Computed values

According to DFT-HSE06, Ag₁₀PtAu (space group No. 69) (-1.5% isotropic strain within the (100) plane) has a volume of 17.2 Å^3/atom.
At the HSE06+D3(BJ) level, VSe₂ (space group No. 160) (under an applied pressure of 1 GPa) shows a volume of 18.4 Å^3/atom.
According to SOGGA, B₅N₄Sb (space group No. 119) has a volume of 8.1 Å^3/atom.
According to DFT (LDA), stannite-type Cu₂ZnGeS₄ (-1.5% isotropic strain within the (001) plane) has a volume of 17.5 Å^3/atom.
At the PET-OMat-S (machine-learned potential) level, In₂Ga₂N₃Sb (space group No. 160) shows a volume of 17.7 Å^3/atom.
According to LDA+U, MgNbVO₂F₈ (space group No. 8) (ε_[100] = +1.2%, uniaxial) has a volume of 13.4 Å^3/atom.
Experimentally, AgAl (R-3m) has a volume of 17.18 Å³/atom (diffraction). At the DFT-r2SCAN level, AgAl (space group No. 198) shows a volume of 16.6 Å^3/atom.
At the r2SCAN-L level, TaWMo₂N₄ (space group No. 164) (under an applied pressure of 6 GPa) shows a volume of 10.2 Å^3/atom.
According to rVV10, InSe (space group C2/m) (-4.5% uniaxial strain along [001]) (remark: doubtful: it relaxed to a cell whose proportions differ from the given one's by over 8%) has a volume of 27.3 Å^3/atom.
At the DFT-r2SCAN level, InBNAs (space group No. 160) shows a volume of 14.9 Å^3/atom.
Experimentally, GaTe (C2/m) has a volume of 29.94 Å³/atom (diffraction). According to HISS, rock salt GaTe has a volume of 24.9 Å^3/atom.
At the DFT-r2SCAN level, InGa₂BN₄ (space group No. 160) shows a volume of 11.0 Å^3/atom.
At the DFT-HSE06 level, Nb₃Se (space group No. 223) shows a volume of 16.6 Å^3/atom.
At the DFT (LDA) level, ordered Cd₀.₇₅Zn₀.₂₅Te (space group No. 121) shows a volume of 31.9 Å^3/atom.
At the r2SCAN+SOC level, Ru₂CuAl₃ (space group No. 65) (under an applied pressure of 2.5 GPa) shows a volume of 12.9 Å^3/atom.
At the PET-OMAD-S (machine-learned potential) level, V6PtSi (space group Pm-3) shows a volume of 13.0 Å^3/atom.
According to SevenNet-0 (machine-learned potential), Ba₂SrO₃ (space group No. 71) (ε_[010] = +1.5%, uniaxial) has a volume of 20.7 Å^3/atom.
According to DFT-PBEsol, TaNb₂CN₂ (space group No. 8) has a volume of 10.8 Å^3/atom.
At the DFT-r2SCAN level, In₄AlSbP₄ (space group No. 44) shows a volume of 26.3 Å^3/atom.
At the DFT-PBEsol level, GaAl₆BN₈ (space group No. 216) shows a volume of 10.0 Å^3/atom.
Experiment gives PdSe2 (Pbca) at ambient pressure a volume of 21.20 Å³/atom (diffraction). According to HSE12s, 1T-PdSe₂ (under an applied pressure of 10 GPa) has a volume of 17.7 Å^3/atom.
According to MS1, SrScPd₂Al (space group No. 119) has a volume of 22.0 Å^3/atom.
According to r2SCAN-L, SrLaCdIn (space group No. 216) has a volume of 31.9 Å^3/atom.
At the DFT-r2SCAN level, K₂CaMgAs₂ (space group No. 115) shows a volume of 29.8 Å^3/atom.